formula  symmetry  system  theory  remark  result  experimental value
Mg4NiCu  P4/mcc  lithium replacing magnesium, 12.5% Li substitution  r²SCAN  -  density of states within about 0.4 eV of the Fermi level 0.378 states/eV per atom  -
Y5NiAu4  P4/mmm  (101) slab, 13.8 Å thick film  HSE  doubtful: it includes the strain energy of another functional's geometry  surface energy 1.16 J/m²  -
Hf2N2Se  Immm  (010) surface, 12.3 Å film  r²SCAN  -  ionization energy 5.47 eV  -
YbAuSb  P6_3mc  (10-10) slab, 4.0 Å thick film  r²SCAN+D4+SOC  doubtful: the average over energy may be far from the value at the Fermi level itself, and can even change the other way  density of states within about 0.2 eV of the Fermi level 3.225 states/eV per atom  -
V2RhPt  Cmmm  neutral vacancy on the vanadium sublattice, 32-atom cell, μi = μi(pure element)  r²SCAN  -  formation energy 2.56 eV  -
Y2Cu2Ga  C2/c  (100) slab, 9.1 Å thick film  r²SCAN+rVV10  -  density of states within about 0.2 eV of the Fermi level 0.802 states/eV per atom  -
andalusite (Al2SiO5)  -  indium replacing silicon, 1/4 substitution  GGA-PBEsol  -  net spin moment of the cell 1 μB; largest spin moment on one atom 0.232 μB  -
ScTe3  Cmcm  2D sheet, 1-layer-thick film  rVV10  -  formation energy -0.58 eV per atom  -
Sn2HgBi2  P-1  -  MACE-MPA-0 (machine-learned potential)  doubtful: it relaxed to a cell whose proportions differ from the given one's by over 8%  volume 30.3 Å³ per atom  -
KSnH  P2_1/m  (010) slab, 13.7 Å thick film  r²SCAN  -  ionization energy 2.88 eV  -
YVO4  C2/c  Pb substituting for V, 1 in 4  r²SCAN0  -  calculated widest gap near the Fermi level 3.829 eV; calculated gap between filled and empty levels 0.000 eV; net spin moment of the cell 1 μB; largest spin moment on one atom 0.212 μB  undoped YVO4 (zircon, I41/amd): band gap 3.8 eV (single crystal, optical absorption and reflectance)
Zr4C2SiSn  P-6m2  neutral silicon-on-carbon antisite, 32 atoms per supercell  DFT-LDA  -  density of states within about 0.4 eV of the Fermi level 0.369 states/eV per atom  -